Calculated properties

In experiments on RuTa (Pm-3m), the volume is 16.19 Å³/atom (diffraction). B2 RuTa (Pm-3m) was studied in DFT (r2SCAN), where its volume equals 15.8 Å³ per atom. tetragonal HfZr2SiO8 (I-4) was studied in MACE-MPA-0 (machine-learned potential), where its volume equals 11.0 Å³ per atom. trigonal CoCu (P3m1) (+0.75% biaxial strain in the (0001) plane) was studied in DFT (PBE), where its volume equals 11.5 Å³ per atom. TiMoS2Se2 (P3m1) was studied in GFN1-xTB (tight binding) (remark: doubtful: it relaxed to a cell whose proportions differ from the given one's by over 8%), where its volume equals 18.6 Å³ per atom. Within DFT (PBEsol), rhombohedral PtNi (R-3m) is found to have a volume of 13.0 Å³ per atom. Within DFT (r2SCAN), monoclinic ScGa2Al3N6 (Cm) is found to have a volume of 11.4 Å³ per atom. tetragonal ordered PbSe0.5Te0.5 (P4mm) (+1% uniaxial strain along [001]) was studied in MACE-MPA-0 (machine-learned potential), where its volume equals 33.6 Å³ per atom. Within DFT (PBE), PdNiGeSi (Pmm2) (at 1.5 GPa) is found to have a volume of 13.9 Å³ per atom. When unstrained BN (P63/mmc) is measured, the volume is 9.04 Å³/atom (diffraction). h-boron nitride (P63/mmc) (-2% uniaxial strain along [1-100]) was studied in DFT-LDA, where its volume equals 8.5 Å³ per atom. orthorhombic Al4O4TeSe (Cmmm) was studied in DFT (r2SCAN), where its volume equals 13.0 Å³ per atom. orthorhombic LiBiTeO6 (Imma) (+1% biaxial strain in the (001) plane) was studied in PET-OMat-S+D3(BJ) (machine-learned potential), where its volume equals 16.0 Å³ per atom. Within PBE+U, hexagonal Eu2Co12Si7 (P-6) is found to have a volume of 12.9 Å³ per atom.